compound	space group	case	functional	remark	result	experiment
Cd2Sn2S3Se	R-3m	-	PET-OMAD-S (machine-learned potential)	-	lowest ω_opt(Γ) (< 0 if imaginary) 52.10 cm⁻¹	-
Au2AsSe	R-3m	-	PET-MAD-S 1.6 (machine-learned potential)	-	bulk modulus B 96 GPa	-
In3S4	Cmmm, No. 65	-3% uniaxial strain along [010]	BEEF-vdW	-	atomic volume 23.5 Å³ per atom	unstrained In3S4 (Fd-3m): volume = 22.02 Å³/atom (diffraction)
Y2SSe2	R3m, No. 160	-	HSE06+D3(BJ)	-	enthalpy of formation -2.22 eV atom⁻¹	-
O	P42/mnm	at 4 GPa	HSE06+D3	-	magnetization M 1.00 Bohr magnetons per atom	-
CaCu2GeTe4	C2, No. 5	-	PBE0-1/3	doubtful	calculated VBM–CBM gap 1.63 eV	-
MnSn2	I4/mcm	+2.4% biaxial strain in the (110) plane	hybrid DFT (HSE06)	-	mean density of states in a window of roughly ±0.2 eV centred on EF 0.386 states/eV per atom; DOS spin polarization near EF -21.00 %; maximum atom-resolved spin moment 4.104 Bohr magnetons	unstrained MnSn2 (I4/mcm): ordered moment = 2.33 μB (for Mn)
TiSi2-type TiGe2	-	-	DFT (r2SCAN)	-	R(589 nm) 51.48 %; 589 nm refractive index 3.914; extinction coefficient κ (λ = 589 nm) 2.849; 193 nm refractive index 1.409; extinction coefficient κ (λ = 193 nm) 3.281	-
La5CoSn	P4/mmm	-3.6% biaxial strain in the (001) plane	DFT (r2SCAN)	-	unit-cell edge length a 4.822 Å; c-axis lattice parameter 8.629 Å; D_calc 7.218 g cm⁻³; average nearest-neighbor distance 3.057 Å; minimum first-shell distance around Co 2.916 Å; distance from Co to its farthest first-shell neighbor 2.916 Å	-
CdAt2	I-42d, No. 122	-	HISS	without LO-TO splitting	top zone-centre optical mode 132 cm⁻¹	-
Ni2CuAl4	R3m	-	EAM (force field)	doubtful: it relaxed to a cell whose proportions differ from the given one's by over 8%; without LO-TO splitting	top zone-centre optical mode 295 cm⁻¹	-
HfO2	Pbca, No. 61	-	DFT (r2SCAN)	-	D_calc 9.045 g cm⁻³; average nearest-neighbor distance 2.038 Å; unit-cell edge length a 5.504 Å; length of lattice vector b 9.808 Å; c-axis lattice parameter 5.727 Å; avg. NN distance at the Hf site (6 neighbors) 2.078 Å	a = 5.06, b = 10.017, c = 5.228 Å (diffraction, on the paper's own axes); HfO2 (phase not stated): density = 10 g/cm³